Calculated properties

DFT (LDA) predicts that tetragonal NiAgCu2 [I-4m2] (+1.2% uniaxial strain along [110]) has a DOS within ~0.2 eV of E_F of 0.455 states/eV per atom, an avg. Fermi velocity v_F of 5.896 10⁵ m/s, an E(ε) − E(0) of 0.831 meV per atom and a uniaxial tensile stress (negative in compression) of 1.730 GPa. LDA (VWN) predicts that cubic NiO (+2.4% biaxial strain in the (001) plane, other dimensions held) (remark: not the ground state) has a spin polarization P close to the Fermi level of -21.20 %. DFT-r2SCAN predicts that monoclinic ordered Ba0.5Sr0.5Sn0.75Si1.25 [Cm] has a unit cell dimension a of 13.11 Å, a b of 4.263 Å, a c-axis length of 13.24 Å, a density ρ of 4.590 g/cm³, a ⟨d_NN⟩ of 2.775 Å and a β (conventional cell) of 112.2 °. In the lab, CdSe (F-43m) shows a Young's modulus of 53 GPa (film, on GaSb (211)B substrate, nanoindentation). In the lab, CdSe (P63mc) shows a shear modulus of 15.3 GPa and a Poisson's ratio of 0.37. PET-OMAD-S (machine-learned potential) gives cubic CdSe [F-43m] a Hill shear modulus of 14.72 GPa, a VRH Young's modulus of 40.31 GPa, a C11 of 62.38 GPa, a C12 of 45.65 GPa, a C44 of 21.49 GPa and a ν_H of 0.369. rSCAN gives L12 AuAg3 [Pm-3m] a formation energy per atom of -0.1 eV per atom. DFT-r2SCAN predicts that thiospinel CuTi2S4 (+2% biaxial strain in the (001) plane, other dimensions held) has an E(ε) − E(0) of 9.177 meV per atom and a mean in-plane stress (negative in compression) of 4.129 GPa. As measured, unstrained SnTe (Fm-3m) has a volume of 31.11 Å³/atom (diffraction). DFT-PBEsol gives rock-salt SnTe [Fm-3m] (+0.8% uniaxial strain along [110]) a volume of 31 Å3/atom. SCAN gives orthorhombic PbSi3C2Ge2 [Cmm2] a DOS within ~0.2 eV of E_F of 0.254 states/eV per atom. DFT-r2SCAN predicts that tetragonal CaZrO2I2 [P4mm] (at 2 GPa) has a calculated bandgap of 1.4 eV. DFT-PBE predicts that orthorhombic Au2SiPSb [Amm2] has a DOS within ~0.2 eV of E_F of 0.391 states/eV per atom. DFT-PBE predicts that orthorhombic Hf2SiN4 [Imma] has a hole effective mass m_h* harmonically averaged over directions of 0.599 m0. GFN1-xTB (tight binding) predicts that MgTi2O4 spinel [Fd-3m] (at 2.5 GPa) has a DOS within ~0.4 eV of E_F of 0.919 states/eV per atom. DFT-PBEsol predicts that cubic Hf3N4 [I-43d] (remark: doubtful) has a relative permittivity ε_r (electronic contribution, averaged over directions) of 11.52 and a mean long-wavelength refractive index of 3.394. MACE-MPA-0 (machine-learned potential) gives monoclinic TiMoNi2Si4 [P2/m] a volume of 13 Å3/atom. DFT-PBEsol gives CoCu4O5 [P3m1] a calculated bandgap of 0.0 eV. GLLB-SC predicts that cubic Pb2HfSnO6 [Fm-3m] (at 4.5 GPa) has a hole effective mass m_h* harmonically averaged over directions of 0.606 m0.